DFT results

1. alpha-FeP4 (P21/c): PBE+U volume 14.7 Å³ per atom [observed: FeP4 (C2221): volume = 14.13 Å³/atom (diffraction)]
2. tetragonal zinc phosphide: revTPSS volume 18.0 Å³ per atom [observed: volume = 18.59 Å³/atom (diffraction)]
3. silver gallium telluride (I-42d): r2SCAN+rVV10 volume 30.1 Å³ per atom [observed: volume = 29.51 Å³/atom (diffraction)]
4. Magnéli phase tetratitanium heptoxide: r2SCAN0 volume 10.6 Å³ per atom [observed: volume = 10.57 Å³/atom (diffraction)]
5. Nb5Ge3 (I4/mcm): revTPSS volume 16.4 Å³ per atom
6. lanthanum zirconate (Fd-3m): revPBE volume 14.8 Å³ per atom [observed: volume = 14.35 Å³/atom (diffraction)]
7. chalcopyrite cadmium germanium arsenide: BLYP volume 28.0 Å³ per atom
8. β-brass (CuZn) (Pm-3m): MS2 volume 12.2 Å³ per atom [observed: volume = 12.77 Å³/atom (diffraction)]
9. cotunnite-type lead bromide: revPBE volume 52.0 Å³ per atom [observed: volume = 30.34 Å³/atom (diffraction)]
10. AlVTe2O8 (P21/c): HSE06+D3 volume 12.5 Å³ per atom [observed: volume = 13.05 Å³/atom (298 K, diffraction)]
11. cesium carbonate (P2_1/c): HSE06+D3 volume 20.4 Å³ per atom [observed: volume = 21.21 Å³/atom (diffraction)]
12. Zn3P2S8 (P-4n2): r2SCANh volume 21.5 Å³ per atom [observed: volume = 21.31 Å³/atom (diffraction)]
13. hcp lutetium: B3LYP volume 30.6 Å³ per atom [observed: volume = 29.69 Å³/atom (diffraction)]
14. corundum-type Co4Nb2O9: revPBE+D3 (remark: D3 may have made this false) volume 10.8 Å³ per atom [observed: volume = 10.93 Å³/atom (297 K, diffraction)]
15. tetragonal strontium molybdate: GGA-PBE volume 15.2 Å³ per atom [observed: volume = 14.55 Å³/atom (diffraction)]
16. alpha-antimony telluride: r²SCAN volume 34.8 Å³ per atom [observed: volume = 31.24 Å³/atom (diffraction)]
17. MgO (Fm-3m): r²SCAN volume 9.2 Å³ per atom [observed: volume = 9.33 Å³/atom (298 K, diffraction)]
18. Sr-122 (I4/mmm): AM05 volume 17.4 Å³ per atom [observed: volume = 19.04 Å³/atom (diffraction)]
19. CZTSe (I-42m): BEEF-vdW volume 24.6 Å³ per atom [observed: volume = 22.93 Å³/atom (diffraction)]
20. delta-AuSn (P63/mmc): r2SCANh volume 22.9 Å³ per atom [observed: volume = 22.35 Å³/atom (diffraction)]
21. cotunnite-type strontium hydride (Pnma): HSE volume 14.8 Å³ per atom [observed: volume = 14.93 Å³/atom (293 K, diffraction)]
22. uranium diboride (P6/mmm): r2SCAN+D3 volume 11.0 Å³ per atom [observed: volume = 11.28 Å³/atom (diffraction)]
23. malayaite (CaSnSiO5): r²SCAN volume 12.2 Å³ per atom [observed: volume = 12.13 Å³/atom (300 K, diffraction)]
24. KEuSiS4 (P2_1): vdW-DF2 volume 27.2 Å³ per atom [observed: volume = 24.64 Å³/atom (170 K, diffraction)]